First-principles data

According to HSEsol, Al₃BS₆ (space group No. 173) has a formation energy of -0.98 eV per atom. At the r2SCAN+rVV10 level, Be₆Al₄Si₈C₁₁N₄ (space group No. 156) shows a formation energy of -0.60 eV per atom. At the optB86b-vdW level, Pd₃Se₄ (space group No. 227) shows a formation energy of -0.27 eV per atom. At the DFT-PBEsol level, LaZnAl3As4O (space group P3m1) shows a formation energy of -1.00 eV per atom. At the r2SCAN+U level, SrMn(CO₃)₂ (space group No. 176) shows a formation energy of -2.18 eV per atom. According to r2SCAN+rVV10, CuPS (space group No. 62) has a formation energy of -0.30 eV per atom. At the DFT-r2SCAN level, Cr₅Ge₃ (space group No. 140) shows a formation energy of -0.01 eV per atom. At the DFT-r2SCAN level, LiAu₂Sb (space group No. 59) shows a formation energy of -0.30 eV per atom. According to r2SCAN+U, K2Ti5O11 (space group C2/m) has a formation energy of -3.12 eV per atom. According to r2SCAN+rVV10, beryllium dichloride (space group No. 115) has a formation energy of -1.68 eV per atom. In experiments on BeCl2 (phase not stated), the formation enthalpy is -511.7 kJ/mol (298 K). At the DFT-r2SCAN level, Dy₆TeO₁₂ (space group No. 148) shows a formation energy of -3.43 eV per atom. At the DFT-r2SCAN level, Cs₄Cu₂Cd₅S₈ (space group No. 50) shows a formation energy of -0.97 eV per atom. According to r2SCAN+U, LuCu₂O₄ (space group No. 15) has a formation energy of -1.91 eV per atom. According to DFT-r2SCAN, Zn₁₅Al₄O₂₀ (space group No. 82) has a formation energy of -1.94 eV per atom. According to DFT-PBEsol, layered perovskite lanthanum dititanate (space group No. 4) has a formation energy of -3.42 eV per atom. According to HSE06+D3, β-GeSe2 (space group P21/c) has a formation energy of -0.28 eV per atom. When it is measured, the formation enthalpy is -0.353 eV per atom (by combustion calorimetry in fluorine).